Calculated properties

W2ZnCuO8 (P1)
functional: r2SCAN+U
largest atomic magnetic moment: 0.70 Bohr magnetons
magnetic polarization J: 0.00 T
energy of the lowest non-ferromagnetic order relative to the ferromagnetic state: -3 meV per magnetic atom

Mo6NdTe8 (R-3)
functional: r2SCAN+rVV10, from the Fermi surface
average plasma frequency: 1.28 eV

Pb2Se3 (C2/m)
functional: optB86b-vdW
formation enthalpy: -0.34 eV/atom

TaTeS (P21/m)
functional: r2SCAN+rVV10
net magnetic moment μ: 0.00 μB/atom

NiMg3O4 (Pm-3m)
functional: Boltzmann equation in r2SCAN+U
wave-like tunneling fraction of the lattice thermal conductivity at 300 K from the Boltzmann transport equation with r2SCAN+U: 2.00 %
mean relative phonon linewidth at 300 K (BTE, r2SCAN+U): 0.90 %

B1 CaO, temperature: 600
functional: HSE
κ_L along the highest-κ_L direction (BTE, HSE06, 600 K): 11.25 W m⁻¹ K⁻¹
average isotopically pure lattice thermal conductivity at 600 K (BTE, HSE06): 11.40 W m⁻¹ K⁻¹
fractional four-phonon scattering rate Γ_4/Γ_tot of heat-carrying phonons at 600 K from the HSE06 Boltzmann transport equation (BTE): 18.4 %
HSE06 BTE mean free path Λ_50 at 50% thermal conductivity accumulation at 600 K: 13.3 nm
600 K lattice thermal conductivity (LTC) along a from the Peierls–Boltzmann equation using HSE06: 11.25 W m⁻¹ K⁻¹
lattice thermal conductivity along the b axis at 600 K from the Boltzmann transport equation with HSE06: 11.25 W m⁻¹ K⁻¹

orthorhombic MnNdO3
functional: r2SCAN+U
modulus of rigidity: 69 GPa
Young modulus: 179 GPa

Cu2PbSiS4 (P3221)
functional: DD-RSH-CAM with spin-orbit coupling
calculated E_gap: 1.87 eV
observed: Cu2PbSiS4 (α, trigonal): band gap = 1.69 eV

CoLaSb2 (P4/nmm)
functional: r2SCAN, for the best-conducting or the mean polarisation
remark: above a zero of ε1 at 3.11 eV that is too damped to count
lowest plasmon resonance energy (max-conductivity or avg. polarization): 14.51 eV

CuHg2GaSe4 (I-42m), temperature: 300
functional: HSE
κ_L along the highest-κ_L direction (BTE, HSE06, 300 K): 1.54 W m⁻¹ K⁻¹
average isotopically pure lattice thermal conductivity at 300 K (BTE, HSE06): 1.39 W m⁻¹ K⁻¹
fractional four-phonon scattering rate Γ_4/Γ_tot of heat-carrying phonons at 300 K from the HSE06 Boltzmann transport equation (BTE): 30.0 %
HSE06 BTE mean free path Λ_50 at 50% thermal conductivity accumulation at 300 K: 33.7 nm
300 K lattice thermal conductivity (LTC) along a from the Peierls–Boltzmann equation using HSE06: 1.54 W m⁻¹ K⁻¹
lattice thermal conductivity along the b axis at 300 K from the Boltzmann transport equation with HSE06: 1.54 W m⁻¹ K⁻¹

FeLaSi (P4/nmm), (001) surface plane
functional: r2SCAN+rVV10
vacuum work function: 2.31 eV
observed: FeLaSi (P4/nmm): work function = 3.2 eV (powder)

Ni3O5H4 (Pnma), temperature: 300
functional: Boltzmann equation in r2SCAN+U
mean relative phonon linewidth at 300 K (BTE, r2SCAN+U): 59.1 %

Nb3Ge2 (P4/mbm)
functional: r²SCAN
V/N: 16.7 Å³/atom

ordered In0.5Ga0.5N (Pmc21)
functional: MPB, on r2SCAN with the gap of HSE06
minimum center-to-center spacing of two waveguides at a wavelength of 1550 nm: 1681 nm

Al4Hf2C5 (R-3m)
functional: r2SCAN, from the Fermi surface
average plasma frequency: 2.34 eV

HgCa3O4 (Pmmn)
functional: HSE
net magnetic moment μ: 0.00 μB/atom